Computed values

We ran HSE06 on a free-standing 2D crystal of β-GaSe (space group P6<sub>3</sub>/mmc) (number of layers: 3) and found that its theoretical smallest direct gap is 2.140 eV. In the lab, bulk GaSe (P63/mmc) shows a smallest direct gap of 1.97 eV (powder, diffuse reflectance).
When a selenium substitutional on arsenic in tetragonal MgNaAs (space group P4/nmm) (1 of 8 replaced) is calculated with PET-OMAD-S (machine-learned potential), the substitution energy is -0.76 eV.